Calculated properties

We ran r²SCAN on substitutional carbon on the nitrogen site in HfTiN2 (P-3m1, No. 164) (12.5% C) and found that its a is 3.101 Å, its c lattice constant is 5.339 Å, its average distance from the dopant site to its 6 nearest neighbors is 2.220 Å and its relative change in volume per atom is 1.216 %.

When Cr substituting for Co in CoNiF4 (Cmmm) (1 in 4) is calculated with PBE, the a is 6.674 Å, the unit cell dimension b is 6.743 Å, the c lattice constant is 3.151 Å, the average distance from the dopant site to its 6 nearest neighbors is 1.969 Å and the relative change in volume per atom is 0.852 %.

We ran PBE on substitutional oxygen on the nitrogen site (next to 1 P) in TiPN3 (Amm2, No. 38) (1 in 18) and found that its a is 2.825 Å, its unit cell dimension b is 5.361 Å, its c lattice constant is 8.618 Å, its mean nearest-neighbor distance d_NN of the dopant site is 1.592 Å and its relative change in volume per atom is 0.361 %.

We ran PBE+D3(BJ) on MgSn3O4 (Amm2, No. 38) and found that its a is 3.895 Å, its unit cell dimension b is 7.511 Å, its c lattice constant is 9.396 Å, its calculated density is 5.369 g/cc, its average distance from each atom to its closest neighbor is 2.107 Å and its avg. interlayer spacing is 4.698 Å.

When CuGaSSe (Cc, No. 9) (under +0.75% of biaxial strain in the (001) plane ({001} on the underlying tetragonal axes)) is calculated with PBE, the a is 7.865 Å, the unit cell dimension b is 7.868 Å and the c lattice constant is 6.674 Å.

We ran r²SCAN on substitutional magnesium on the sodium site in NaCrSe2 (R-3m, No. 166) (1 in 7) and found that its a is 3.779 Å, its c lattice constant is 19.78 Å, its average distance from the dopant site to its 6 nearest neighbors is 2.824 Å and its relative change in volume per atom is -1.238 %.

We ran PBEsol on S substituting for N (site 4 of 8) in GeSi2N4 (Pm) (12.5% S) and found that its a is 8.180 Å, its unit cell dimension b is 3.028 Å, its c lattice constant is 7.807 Å, its average distance from the dopant site to its 3 nearest neighbors is 2.156 Å and its relative change in volume per atom is 10.09 %.

When substitutional gallium on the aluminum site (site 2 of 3) in WAl5 (P6_322, No. 182) (1 in 30) is calculated with PBE, the a is 4.915 Å, the c lattice constant is 8.875 Å, the average distance from the dopant site to its 12 nearest neighbors is 2.798 Å and the relative change in volume per atom is 0.059 %.

We ran PBE on substitutional tungsten on the niobium site in TiNbCo4 (F-43m, No. 216) (1 in 4) and found that its a is 6.667 Å, its average distance from the dopant site to its 16 nearest neighbors is 2.773 Å and its relative change in volume per atom is -0.678 %.

When substitutional silicon on the aluminum site (next to 1 Bi and 3 Sb) in Al3GaSb3Bi (Pmm2, No. 25) (1 in 12) is calculated with r²SCAN, the a is 4.396 Å, the unit cell dimension b is 8.817 Å, the c lattice constant is 6.230 Å, the average distance from the dopant site to its 4 nearest neighbors is 2.666 Å and the relative change in volume per atom is 0.705 %.

We ran r²SCAN on substitutional sulfur on the boron site (site 1 of 2) in YSc3B8 (P6/mmm, No. 191) (1 in 16) and found that its a is 6.390 Å, its c lattice constant is 3.676 Å, its average distance from the dopant site to its 3 nearest neighbors is 1.973 Å and its relative change in volume per atom is 1.834 %.

We ran PBE on Zr2Ti2NbN5 (C2/m, No. 12) and found that its a is 10.42 Å, its unit cell dimension b is 3.129 Å, its c lattice constant is 7.663 Å, its calculated density is 6.720 g/cc, its average distance from each atom to its closest neighbor is 2.142 Å and its β angle of the conventional unit cell is 119.3 °.

When AlBiFe2O6 (R3) is calculated with PBEsol, the a is 5.198 Å and the c lattice constant is 13.86 Å.

When trigonal tellurium (P3_121, No. 152) is calculated with PBE+D3(BJ), the a is 4.374 Å and the c lattice constant is 5.936 Å. When it is measured, a = 4.457, c = 5.927 Å (A8, hexagonal, 298 K).

When substitutional bromine on the selenium site (site 3 of 4) in Pb4SnSe4Te (R3m, No. 160) (8.33% Br) is calculated with PBEsol, the a is 4.325 Å, the c lattice constant is 54.46 Å, the average distance from the dopant site to its 6 nearest neighbors is 3.219 Å and the relative change in volume per atom is 1.016 %.

When K2PtH4 (I4/mmm, No. 139) is calculated with PBEsol, the a is 5.696 Å, the c lattice constant is 7.687 Å, the calculated density is 3.692 g/cc, the average distance from each atom to its closest neighbor is 1.982 Å and the shortest interatomic distance is 1.652 Å.

We ran PBEsol on fluorite-type barium difluoride and found that its a is 6.178 Å. Experimentally, BaF2 (Fm-3m) has a = 6.18 Å (CaF2 type (C1)).

We ran PBE on CaV2O6 (C2/m) and found that its a is 10.81 Å, its unit cell dimension b is 3.655 Å, its c lattice constant is 7.247 Å, its calculated density is 2.808 g/cc, its average distance from each atom to its closest neighbor is 1.789 Å and its β angle of the conventional unit cell is 100.7 °. Experimentally, it has a = 10.063, b = 3.674, c = 7.04 Å (powder, synchrotron X-ray diffraction, on the paper's own axes).

When RuCuAl4 (I422) is calculated with PBEsol, the a is 5.953 Å, the c lattice constant is 5.116 Å, the calculated density is 4.993 g/cc, the average distance from each atom to its closest neighbor is 2.548 Å and the shortest interatomic distance is 2.548 Å.

When ReRu3 (P6_3/mmc, No. 194) is calculated with PBEsol, the a is 5.414 Å, the c lattice constant is 4.282 Å, the calculated density is 14.95 g/cc, the average distance from each atom to its closest neighbor is 2.649 Å and the shortest interatomic distance is 2.649 Å.

We ran r²SCAN on substitutional titanium on the scandium site (site 1 of 2) in ScAlN2 (P-3m1, No. 164) (1 in 12) and found that its a is 3.015 Å, its c lattice constant is 14.82 Å, its average distance from the dopant site to its 6 nearest neighbors is 2.124 Å and its relative change in volume per atom is -0.943 %.

We ran PBE on a (0001) film of FeCo2 (about 12 Å thick ({111} on the underlying cubic axes)) and found that its a is 2.514 Å, its average distance from each atom to its closest neighbor is 2.486 Å and its out-of-plane distance between the outermost atoms is 10.19 Å.

When PdPb2 (I4/mcm, No. 140) is calculated with PBEsol, the a is 6.884 Å, the c lattice constant is 5.805 Å, the calculated density is 12.57 g/cc, the average distance from each atom to its closest neighbor is 2.940 Å and the shortest interatomic distance is 2.903 Å. Experimentally, PdPb2 (I4/mcm) has a = 6.849, c = 5.833 Å (CuAl2 type, X-ray diffraction).

When a thin film exposing the (11-20) face of zirconium boride (about 9 Å thick) is calculated with LDA, the a is 3.480 Å, the unit cell dimension b is 5.419 Å, the average distance from each atom to its closest neighbor is 1.993 Å and the out-of-plane distance between the outermost atoms is 7.984 Å.